First-principles data

formula & space group & case & theory & remark & theoretical bandgap [eV] & expt. \\
\hline
CeO & Fm-3m & - & revPBE & - & 0.00 & - \\
AgYSTe & R3m & - & LDA & - & 1.00 & - \\
K$_{2}$CuP & #63 & - & GGA-PBEsol & - & 1.08 & - \\
SnSeTe & #164 & - & HSE03 & - & 0.00 & - \\
wurtzite gallium arsenide & - & - & GGA-PBE & - & 0.47 & GaAs (phase not stated): band gap 1.43 eV (near room temperature) \\
CsCl-type cesium bromide & #221 & - & GW (G0W0@LDA) & - & 6.70 & band gap 7.3 eV \\
Sc2Te3 & R-3m & - & LDA & doubtful: the gap is so narrow that the bands may be crossed or inverted & 0.04 & - \\
Ti$_{3}$V$_{3}$C$_{2}$N$_{4}$ & #12 & +1.2% biaxial strain in the (001) plane & GGA-PBE & - & 0.00 & - \\
HfW$_{2}$Ti$_{5}$C$_{8}$ & #12 & +2.25% shear strain between [010] and [001] & r²SCAN & - & 0.00 & - \\
ZrTi$_{3}$O$_{8}$ & #65 & - & HSE & - & 3.37 & - \\
HfZrSe$_{4}$ & #164 & -1% biaxial strain in the (0001) plane & PBE+D3(BJ) & doubtful: the gap is so narrow that the bands may be crossed or inverted & 0.03 & - \\
MgZn$_{3}$O$_{4}$ & #6 & - & HSEsol & - & 2.83 & Mg0.25Zn0.75O (alloy, wurtzite, P63mc): band gap 3.8 eV (film, 300 K, optical absorption) \\